MgIn<sub>2</sub>S<sub>2</sub>Te<sub>2</sub> (#5) was studied in mBEEF (remark: doubtful), where its hole mass (harmonic mean over directions) equals 0.445 m_e. Within HSE12s, a neutral oxygen interstitial (O<sub>i</sub>) in RbCoO<sub>6</sub>I (#149) (27 atoms/cell) is found to have a net spin moment of the cell of 3 μB and a largest spin moment on one atom of 1.139 μB. Within HSE06, the CaSb (11-20) surface (#160) (7.2 Å thick layer) is found to have a calculated smallest direct gap of 0.392 eV. A neutral vacant oxygen site (Va<sub>O</sub>) (site 3 of 3) in V<sub>2</sub>AgO<sub>6</sub> (#2) (36-site supercell, all Δμ = 0 relative to the elemental phases) was studied in r²SCAN (remark: doubtful: it includes the strain energy of another functional's geometry), where its formation energy equals 1.96 eV. Within HSE06, Y substituting for La in orthorhombic LaGaO3 (Pnma) (12.5% Y) is found to have a calculated widest gap near the Fermi level of 5.460 eV and a calculated gap between filled and empty levels of 5.460 eV. When undoped LaGaO3 (Pnma) is measured, the band gap is 4.4 eV. The (010) surface of HfZr3N2 (Amm2) (7.6 Å film) was studied in HSE06, where its calculated band gap equals 0.00 eV. Zr substituting for Ca in CaCuIn2 (Cmcm) (1 in 8) was studied in AM05, where its density of states within about 0.4 eV of the Fermi level equals 0.376 states/eV per atom. Within HSE06, tin replacing gallium (Sn<sub>Ga</sub>) (site 3 of 4) in InGa<sub>4</sub>P<sub>4</sub>As (#44) (1-in-12 replacement) is found to have a substitution energy of 2.07 eV. Within HISS+SOC, the Al<sub>5</sub>As<sub>3</sub>Sb<sub>2</sub> (11-20) surface (#160) (6.2 Å thick layer) is found to have a calculated band gap of 0.88 eV. Within RPA@r2SCAN, ZrPdPtSi2 (I-4m2) is found to have an energy of mixing from ZrPt2Si2 and ZrPd2Si2 in the I4/mmm structure of -13.29 meV/atom. Pd substituting for Cu (next to 4 Al and 8 Cu) in Cu5Al4 (I4/mmm) (1 in 15) was studied in r²SCAN, where its substitution energy equals -1.29 eV. Within r2SCAN+rVV10, the Co<sub>6</sub>Pd (100) surface (#139) (6.3 Å thick layer) is found to have a net magnetic moment of 1.70 μB per atom. ruthenium monosulfide (RuS) (#129) was studied in r2SCAN+rVV10+SOC, where its density of states within about 0.2 eV of the Fermi level equals 0.296 states/eV per atom and its mean Fermi velocity equals 5.308 10⁵ m/s. Within r²SCAN, silver replacing platinum (Ag<sub>Pt</sub>) in MgPt<sub>2</sub>In (#123) (1-in-16 replacement) is found to have a density of states within about 0.4 eV of the Fermi level of 0.323 states/eV per atom. the HfTiV<sub>2</sub>O<sub>8</sub> (010) surface (#65) (9.9 Å thick layer) was studied in r²SCAN, where its calculated band gap equals 0.00 eV. Zr<sub>3</sub>N<sub>2</sub> (#71) was studied in LDA, where its density of states within about 0.4 eV of the Fermi level equals 0.435 states/eV per atom. Within AM05, a neutral vacant tantalum site (Va<sub>Ta</sub>) (site 2 of 5) in Ta<sub>5</sub>Nb<sub>3</sub>C<sub>4</sub> (#8) (36-site supercell, all Δμ = 0 relative to the elemental phases) (remark: doubtful: it includes the strain energy of another functional's geometry) is found to have a formation energy of 5.75 eV. Sodium replacing silver (Na<sub>Ag</sub>) (site 1 of 3) in Ag<sub>2</sub>SnSe<sub>3</sub> (#43) (1-in-8 replacement) was studied in LDA (remark: doubtful: the k-points may have missed a band edge, or a crossing of bands), where its calculated gap between filled and empty levels equals 0.000 eV. Within r²SCAN, chlorine replacing sulfur (Cl<sub>S</sub>) in Cd<sub>3</sub>STe<sub>2</sub> (#44) (1-in-5 replacement) is found to have a lattice constant a of 4.546 Å, a lattice constant b of 13.54 Å, a lattice constant c of 6.311 Å, a mean distance from the doped site to its 4 nearest neighbours of 2.840 Å and a change in volume per atom of 2.332 %. Within r²SCAN, LaTlSSe (R3m) is found to have a formation energy of -1.72 eV per atom. Within r2SCAN+D3(BJ)-ATM, Cs<sub>2</sub>SnCl<sub>2</sub>At<sub>2</sub> (#139) is found to have a volume of 43.3 Å³ per atom. Within r²SCAN, a neutral vacant tantalum site (Va<sub>Ta</sub>) in TaNbW<sub>2</sub> (#47) (32 atoms/cell) is found to have a mean outward shift of the defect site's first shell of neighbours of -0.082 Å and a largest shift of a host atom of 0.110 Å. Al₂Au₂Dy (P4/nmm) was studied in PBEsol+U, where its net magnetic moment equals 0.90 μB per atom. Within r²SCAN, SrLaO<sub>4</sub> (#8) is found to have a shortest distance between two atoms of 1.368 Å.